Computed values

formula & symmetry & case & theory & remark & result \\
\hline
monoclinic Ag₂GeHgS₃Se & Cm & - & G0W0 from r2SCAN (with r2SCAN's spin-orbit coupling added) & - & theoretical smallest direct gap from G0W0 with spin-orbit coupling 0.99 eV; lowest direct bandgap relative to the fundamental bandgap (one-shot GW with spin-orbit interaction) 0.00 eV \\
tetragonal Dy-Zn compound Dy₅Zn₃ & I4/mcm & - & r²SCAN & - & formation energy -0.3 eV atom⁻¹ \\
rhombohedral silver gold sulfide (Ag₃AuS₂) & R3̄m & - & r²SCAN & - & electronic contribution to the dielectric constant from r2SCAN 5.78 \\
orthorhombic Y₂Se₃ (yttrium sesquiselenide) & Fddd & - & a calculation of effective masses (r2SCAN on HSE06's structure, without spin-orbit coupling) & - & smallest principal value of the conduction-band effective mass tensor 0.35 m_e; m*_e along the heaviest axis 0.55 m_e; DOS effective mass of electrons m_de 0.92 m_e; energy of the next band above the CBM at the same k-point, relative to the CBM 0.00 eV; closest approach in energy of the next band to the lowest conduction band in the vicinity of the CBM 0.00 eV; magnitude of the exchange splitting of the conduction band edge 0.00 eV \\
trigonal barium titanium niobium oxide (Ba₈Ti₃Nb₄O₂₄) & P3̄m1 & (0001) slab & r²SCAN & the crystal distorts in a learned potential & ionisation potential from a semi-local functional 4.80 eV; electron affinity (semilocal DFT) 2.38 eV \\
orthorhombic lutetium zirconium oxide (Lu₂ZrO₅) & Cmcm & - & r²SCAN & - & D_calc 7.24 g/cm³; energy above the convex hull of competing phases 37 meV atom⁻¹; cohesive energy per atom 7.36 eV atom⁻¹ \\
La3RuTl & Pnma & - & r²SCAN & - & compression modulus 51 GPa \\
orthorhombic barium zinc oxide (BaZn₂O₃) & Cmc2₁ & - & DD-RSH-CAM with spin-orbit coupling & - & theoretical minimum direct energy gap less the fundamental gap with the dielectric-dependent range-separated hybrid DD-RSH-CAM 0.00 eV \\
trigonal Bi₂Br₃I₆K₃ & P3̄m1 & - & r2SCAN+rVV10 & - & formation energy -1.1 eV atom⁻¹ \\
triclinic Al₇BiGe₈O₂₈ & P1 & - & HSE06 & - & theoretical smallest direct gap 5.43 eV; theoretical SOC-corrected band gap 5.08 eV; D_calc 4.59 g/cm³; energy above the convex hull of competing phases 47 meV atom⁻¹ \\
SrCaMgWO6 & Pc & - & a hybrid's calculation of manganese's light (HSE06 ΔSCF on r2SCAN+U's structure, scaled to measurement) & relaxed in a mixed state, so perhaps too high & luminescence energy of divalent manganese 1.466 eV \\
tetragonal Sc-Co-Ga compound ScCoGa₅(112) & P4/mmm & spin-restricted & r²SCAN & - & surface formation energy 1.2 J/m² \\
tetragonal Mn-Fe-Al compound Mn₄Fe₃Al(110) & P4mm & - & r²SCAN & - & electron work function 4.5 eV \\
Ti3Nb2C4 & C2/m & (010) surface & r²SCAN & - & electron work function 3.8 eV \\
orthorhombic In₅Sb₃SnTe(131) & C222₁ & - & r2SCAN+rVV10 & - & surface formation energy 0.6 J/m² \\
6H-perovskite Ba₃Ir₂O₉Sc & - & - & r²SCAN & - & formation energy -2.4 eV atom⁻¹ \\
monoclinic Li₅O₅Sb & C2/m & - & HSE06 & - & theoretical band-gap energy 5.1 eV \\
rhombohedral thallium holmium sulfide (TlHoS₂) & R3̄m & - & HSE06 with spin-orbit coupling where it matters, averaged at 300 K, over all directions & without spin-orbit coupling & average effective mass of holes with the HSE06 hybrid functional 0.33 m_e \\
monoclinic vanadium molybdenum oxide (VMoO₂) & Pc & - & r2SCAN+U & - & V/N 13 Å^3/atom \\
rhombohedral scandium indium telluride (ScInTe₃) & R3m & - & HSE06 & - & theoretical band-gap energy 1.1 eV \\
orthorhombic magnesium mercury telluride (Mg₂HgTe₃) & Cmc2₁ & - & HSE06 & - & theoretical band-gap energy 2.1 eV \\
hexagonal Ta-Ru compound TaRu₇ & P6̄m2 & dilute-limit Cu incorporation & r²SCAN & - & dissolution energy of copper 0.40 eV; solution energy of Cu referenced to its chemical potential at saturation 0.40 eV; relaxation volume of the Cu solute -1.5 Å³; excess of the dissolution enthalpy at saturation over its element-referenced value 0.00 eV \\
pyrochlore In₂O₇Pt₂(331) & - & - & r²SCAN & may be polar & surface formation energy 2.0 J/m² \\
monoclinic yttrium zirconium silicide (Y₂Zr₃Si₄) & P2₁/c & - & r2SCAN+rVV10 & - & V/N 20 Å^3/atom \\